First-principles data

According to DFT-PBEsol, Ga3AlAs3Sb (space group Cm) has a volume of 24.2 Å³/atom. At the DFT-PBEsol level, YPSe (space group P21/m) shows a volume of 20.3 Å³/atom. At the SevenNet-0 (machine-learned potential) level, CoTi4Ge3 (space group I4/mcm) shows a volume of 15.2 Å³/atom. According to optPBE-vdW, rock-salt yttrium monotelluride (space group Fm-3m) has a volume of 29.7 Å³/atom. Measurements on it find a volume of 28.57 Å³/atom (diffraction). According to hybrid DFT (HSE06), Au2RbPSe4 (space group I222) has a volume of 30.9 Å³/atom. At the DFT-PBEsol level, RhKF6 (space group R-3) shows a volume of 14.8 Å³/atom. According to hybrid DFT (HSE06), NaSbSe2 (space group C2/m) has a volume of 25.6 Å³/atom. According to DFT-PBEsol, Au2NiLa2 (space group C2/m) has a volume of 23.3 Å³/atom. At the DFT (r2SCAN) level, Ni3AgAl4 (space group R3m) shows a volume of 13.9 Å³/atom. According to DFT (r2SCAN), Hf2RuZn (space group P4/mmm) has a volume of 17.3 Å³/atom. According to DFT (r2SCAN), Al3Zn2AuY3 (space group P-62m) has a volume of 20.3 Å³/atom. According to MACE-MPA-0 (machine-learned potential), aluminum arsenate (space group Cmmm) has a volume of 9.3 Å³/atom. Experimentally, AlAsO4 (P3121) has a volume of 13.66 Å³/atom (diffraction). At the MACE-MPA-0 (machine-learned potential) level, Pt2PdSi4 (space group R-3m) shows a volume of 16.0 Å³/atom. At the DFT (r2SCAN) level, NiCo2Fe (space group R3m) shows a volume of 11.0 Å³/atom. According to MACE-MPA-0 (machine-learned potential), Y4CoAg (space group C2/c) has a volume of 25.9 Å³/atom. According to PET-OMat-S (machine-learned potential), Co4PdNi (space group Amm2) has a volume of 11.7 Å³/atom. At the DFT-PBEsol level, Cs2PoAt6 (space group Fm-3m) shows a volume of 47.5 Å³/atom. According to SevenNet-0+D3(BJ) (machine-learned potential), BiInSb2Te6 (space group Pm) has a volume of 31.5 Å³/atom. According to DFT-PBEsol, Ag2ZnSiS4 (space group Fmm2) has a volume of 20.2 Å³/atom. According to DFT (r2SCAN), BaSiTe3 (space group P-1) has a volume of 37.6 Å³/atom. According to DFT-PBEsol, YbCuSb (space group P63mc) has a volume of 20.7 Å³/atom. At the DFT (r2SCAN) level, Pb2MgSSe2 (space group Imm2) shows a volume of 25.6 Å³/atom. At the PET-OMat-S+D3(BJ) (machine-learned potential) level, NaLi2LaP2 (space group P-3m1) shows a volume of 18.1 Å³/atom. At the DFT-PBEsol level, Al2Ag2Ba (space group P4/nmm) shows a volume of 22.8 Å³/atom.